First-principles data

Task: estimate the r2SCAN+rVV10 result for GeIn<sub>2</sub>Te<sub>4</sub> in #82 (remark: the crystal is unstable).
Answer: tellurium release energy referenced to solid Te -0.59 eV per Te atom

Q: What does derived from the RPA on the volume (on r2SCAN's orbitals) give for H<sub>2</sub>Mg<sub>5</sub>O<sub>6</sub> in #164?
A: The theoretical density from the RPA equilibrium volume is 3.171 g/cm^3.

Task: estimate the DFT (r2SCAN) result for orthorhombic CoMnSi.
Answer: shear elastic modulus 93 GPa and modulus of elasticity in tension 236 GPa

Q: What does DFT (r2SCAN) give for the (1 2 1) facet of Au<sub>4</sub>Ti in #87?
A: The surface energy γ is 1.18 J/m^2.

Task: estimate the AFQMC on cohesion (with the RPA's size correction) result for GeLi<sub>2</sub>N<sub>2</sub> in #14.
Answer: cohesive energy from auxiliary-field quantum Monte Carlo 3.955 eV/atom and relative correlation contribution to the cohesive energy 48 %

Q: What does r2SCAN+D4 give for zinc-blende BiGa?
A: The crystal density is 7.32 g/cm^3, the signed distance to the hull of all other phases (positive above) is -3 meV/atom and the electronic density of states at the Fermi level N(E<sub>F</sub>) is 0.05 per eV per atom.

Task: estimate the PBEsol+DMFT at 600 K, paramagnetic result for MnV2O4 in Fd-3m.
Answer: highest DMFT-calculated instantaneous local moment along the quantization axis 4.82 μ_B, DMFT long-time local moment along one axis in the paramagnetic state, maximum over sites 4.80 μ_B and DMFT gap in the paramagnetic phase 0.8 eV

Task: estimate the DFT (r2SCAN) result for Gd3InO6 in Ia-3.
Answer: ΔH<sub>f</sub> -3.22 eV/atom

Q: What does DFT (r2SCAN) give for Heusler Pd2HfAl in Fm-3m?
A: The shear elastic modulus is 22 GPa and the modulus of elasticity in tension is 64 GPa.

Task: estimate the DFT (PBEsol) result for rock-salt HfN (compare: structure).
Answer: volume calculated with the PBEsol functional 11.40 Å^3/atom and PBEsol formation energy -1.875 eV/atom
Measurements on HfN (Fm-3m) find a volume of 11.53 Å³/atom (diffraction) and a formation enthalpy of -369.4 kJ/mol (NaCl type).

Task: estimate the DFT (r2SCAN) result for GaSr<sub>4</sub>Zn<sub>3</sub> in #25.
Answer: calculated band gap E<sub>g</sub> 0.00 eV

Task: estimate the diffusion Monte Carlo on cohesion (with LDA's fixed nodes) result for SiAs in R3m.
Answer: atomisation energy per atom calculated with diffusion QMC 3.84 eV/atom

Task: estimate the r2SCAN+U+rVV10 result for α-FeO<sub>4</sub>S.
Answer: ΔH<sub>f</sub> -1.63 eV/atom
As measured, FeO4S (Cmcm) has a formation enthalpy of -1.61 eV/atom (powder, 298.15 K, enthalpy of solution).

Task: estimate the DFT (r2SCAN) result for the (1 1 0) facet of HK<sub>2</sub>NO<sub>6</sub>S<sub>2</sub> in #15 (remark: perhaps lowered by a distortion).
Answer: surface energy γ 0.27 J/m^2

Q: What does DFT (r2SCAN) give for AsMnPd in #62?
A: The average volume per atom is 16.0 Å^3/atom.

Task: estimate the HSE06, with r2SCAN's spin-orbit correction result for LiIn2AsS2 in I-4m2.
Answer: calculated bandgap of the PV cell absorber 1.52 eV

Task: estimate the DFT (r2SCAN) result for the (0 1 0) facet of Fe<sub>13</sub>Ge<sub>2</sub> in #2.
Answer: surface energy γ 1.99 J/m^2

Q: What does DFT (r2SCAN) give for CaNi<sub>2</sub>O<sub>6</sub>Pr in #31?
A: The crystal density is 6.18 g/cm^3, the signed distance to the hull of all other phases (positive above) is 32 meV/atom and the electronic density of states at the Fermi level N(E<sub>F</sub>) is 0.16 per eV per atom.

Q: What does DFT (r2SCAN) give for CaGe<sub>4</sub>O<sub>9</sub> in #5?
A: The average volume per atom is 13.8 Å^3/atom.

Task: estimate the G₀W₀@r2SCAN, before the exciton result for InNbO<sub>4</sub> in #13.
Answer: calculated fundamental gap from G0W0 without electron–hole interaction 5.13 eV

Task: estimate the DFT (r2SCAN) result for the (10-17) facet of dolomite-type B<sub>2</sub>O<sub>6</sub>SnSr in #148.
Answer: surface energy γ 0.96 J/m^2

Task: estimate the r2SCAN+U result for Cu3InO6 in Cmmm.
Answer: shear elastic modulus 74 GPa and modulus of elasticity in tension 197 GPa

Task: estimate the DFT (r2SCAN) result for La<sub>3</sub>Tl in #221.
Answer: average volume per atom 32.7 Å^3/atom
Experimentally, La3Tl (Pm-3m) has a volume of 32.39 Å³/atom (diffraction).

Task: estimate the r2SCAN+rVV10 result for Pb<sub>2</sub>Rb<sub>2</sub>Te<sub>3</sub> in #15.
Answer: average volume per atom 40.4 Å^3/atom

Q: What does r2SCAN+rVV10 give for moncheite (PtTe<sub>2</sub>)?
A: The shear elastic modulus is 35 GPa and the modulus of elasticity in tension is 87 GPa.

Q: What does DFT (r2SCAN) give for the (1 0 1) facet of Co<sub>4</sub>FeGa in #12?
A: The WF is 4.76 eV.

Task: estimate the DFT (r2SCAN) result for Co<sub>2</sub>Ga<sub>9</sub>Sc<sub>3</sub> in #71.
Answer: highest magnetic moment on any atom 0.96 μ_B, magnetization 0.00 T, unsigned degree of spin polarisation at E<sub>F</sub> 0.00 % and lowest energy among non-FM spin configurations, referenced to FM -24 meV per magnetic atom

Q: What does DFT (r2SCAN) give for CaSe<sub>2</sub>Te<sub>2</sub>Y<sub>2</sub> in #10?
A: The average volume per atom is 31.8 Å^3/atom.

Task: estimate the DFT (r2SCAN) result for Fe<sub>5</sub>Ge<sub>2</sub> in #166.
Answer: crystal density 8.20 g/cm^3, signed distance to the hull of all other phases (positive above) 51 meV/atom, atomization energy per atom 4.46 eV/atom and electronic density of states at the Fermi level N(E<sub>F</sub>) 0.45 per eV per atom

Q: What does r2SCAN+rVV10 give for MgCoNi in Amm2?
A: The highest magnetic moment on any atom is 1.85 μ_B, the magnetization is 0.60 T, the unsigned degree of spin polarisation at E<sub>F</sub> is 41 % and the lowest energy among non-FM spin configurations, referenced to FM is 20 meV per magnetic atom.

Q: What does DFT (r2SCAN) give for the (01-12) facet of Al<sub>3</sub>FeLu<sub>2</sub> in #166?
A: The WF is 3.65 eV.

Task: estimate the DFT (r2SCAN) result for the (1 2 0) facet of Al<sub>4</sub>C<sub>4</sub>Th in #87.
Answer: surface energy γ 1.64 J/m^2